First-principles data

Within hybrid DFT (HSE06), TaTi5 (P-62m, no. 189) (under uniaxial strain of +2.4% in the [0001] direction, other dimensions fixed) is found to have a calculated energy gap of 0.00 eV.
Within SCAN, C2H7NS (Cc, no. 9) (at a pressure of 1.5 GPa) is found to have a calculated energy gap of 4.12 eV.
Within r2SCAN+rVV10, TiOCl (Pmmn, no. 59) (under uniaxial strain of -2.25% in the [010] direction, other dimensions fixed) is found to have a calculated energy gap of 0.00 eV. Experimentally, unstrained TiOCl (orthorhombic FeOCl type, Pmmn) has a band gap of 2.0 eV (optical spectroscopy).
Within hybrid DFT (HSE06), CuPdZr2 (P4/mmm, no. 123) (uniaxial strain ∥ [110]: +2%) is found to have a calculated energy gap of 0.00 eV.
Within hybrid DFT (HSE06), Hg2Cd5S7 (R3m, no. 160) (in the unit cell of Cd5Hg2Se7) is found to have a calculated energy gap of 1.09 eV.
AgAuMg (I4mm, no. 107) was studied in hybrid DFT (HSE06), where its calculated energy gap equals 0.00 eV.
Within hybrid DFT (HSE06), Co3NiAl2 (Cm) (+1.6% biaxial strain in the (100) plane) is found to have a calculated energy gap of 0.00 eV.
Within rev-vdW-DF2, Ga2Al2SSe5 (Cm, no. 8) is found to have a calculated energy gap of 0.59 eV.
Within MS-PBEl, SnZr2S4Te2 (Cm, no. 8) is found to have a calculated energy gap of 0.00 eV.
OCl2 (I41/amd) (at 2 GPa) was studied in HSE06+D3, where its calculated energy gap equals 2.97 eV.
Within hybrid DFT (HSE06), AuUCsTe3 (Cmcm, no. 63) (+1.2% (010) biaxial strain) (remark: doubtful) is found to have a calculated energy gap of 1.14 eV.
Pb2SnCd2Te5 (R3m) was studied in DFT-PBEsol, where its calculated energy gap equals 0.00 eV.
MnAgS2 (P63/mmc, no. 194) was studied in hybrid DFT (HSE06) (remark: doubtful), where its calculated energy gap equals 0.88 eV.
Cr7V (I4/mmm, no. 139) (at a pressure of 4 GPa) was studied in HISS, where its calculated energy gap equals 0.00 eV.
Within SCAN, Ga2Si4O11 (P-1, no. 2) (in the unit cell of Al2Si4O11) is found to have a calculated energy gap of 4.39 eV.
Within hybrid DFT (HSE06), AgLiIn2Te4 (I-4) is found to have a calculated energy gap of 1.63 eV.
Within evGW@r2SCAN, Ag3K2CsC6 (C2/m, no. 12) (in the unit cell of RbK2Ag3C6) is found to have a calculated energy gap of 4.78 eV.
C8H26Al2N4 (P-1) (-1% biaxial strain in the (001) plane) was studied in DFT (LDA), where its calculated energy gap equals 3.39 eV.
Within TPSSh, ZnMg5Se3Te3 (P3m1, no. 156) (+0.75% (11-20) biaxial strain) is found to have a calculated energy gap of 2.42 eV.
Within HSE06@PBE, Ta2NaKO6 (Amm2, no. 38) (+3% (001) biaxial strain) is found to have a calculated energy gap of 3.82 eV.
C15 Cr2Ti (at a pressure of 16 GPa) was studied in hybrid DFT (HSE06), where its calculated energy gap equals 0.00 eV.
Nb3C2 (P4/mbm, no. 127) was studied in DFT (LDA), where its calculated energy gap equals 0.00 eV.
Within hybrid DFT (HSE06), Al2In4P3Sb2As (R3, no. 146) (-0.75% (10-10) biaxial strain) is found to have a calculated energy gap of 0.51 eV.
Within DFT (r2SCAN), Mg3Cu2Zn (Cmmm) is found to have a calculated energy gap of 0.00 eV.
Within r2SCAN+rVV10, PtTiSe4 (P2/m, no. 10) (at a pressure of 1.5 GPa) is found to have a calculated energy gap of 0.00 eV.
Within hybrid DFT (HSE06), As2O2Te (I4/mmm, no. 139) is found to have a calculated energy gap of 0.00 eV.
Within PBEsol+DMFT, Cs2NiRhS4 (P2/c) (-1% uniaxial strain along [010]) is found to have a calculated energy gap of 0.00 eV.
Within HISS+SOC, NiPtSi2 (Pmn21) is found to have a calculated energy gap of 0.00 eV.
Within MN12-SX, α-GaAgO2 (R-3m, no. 166) is found to have a calculated energy gap of 2.09 eV. Experimentally, GaAgO2 (R-3m) has a band gap of 2.4 eV (α).
Within evGW@r2SCAN, Cd3S2Te (Cm, no. 8) (+4.5% (001) biaxial strain) is found to have a calculated energy gap of 1.53 eV.
Within DFT (LDA), Hg4BeTe5 (I-4, no. 82) (+2.4% equibiaxial strain in (001), other strain components zero) is found to have a calculated energy gap of 0.00 eV.
Tl2SeCl4Br2 (I4/mmm, no. 139) was studied in HSE03, where its calculated energy gap equals 2.70 eV.